Simulation summary

rhombohedral GeNi3O8 in R-3m; HSE06; calculated band gap 2.68 eV
perovskite lanthanum hafnium oxynitride; r2SCAN; calculated band gap 2.33 eV [lab value: band gap = 3.35 eV]
Cs2Ge2Te5 in P213; HSE06; calculated band gap 1.48 eV
monoclinic AlCr2Nb3O12 in P2/c; r2SCAN; calculated band gap 2.01 eV
hexagonal Ga2HgSe2 in P-6m2; HSE06; calculated band gap 1.90 eV
rhombohedral B3BiC3LuPdSc in R3; HSE06 (remark: without spin-orbit coupling); calculated band gap 0.29 eV
In2Al3Sb5 in C2; r²SCAN+rVV10; calculated band gap 1.27 eV
monoclinic AlCaLu3O9Si in P21/c; HSE06; calculated band gap 5.93 eV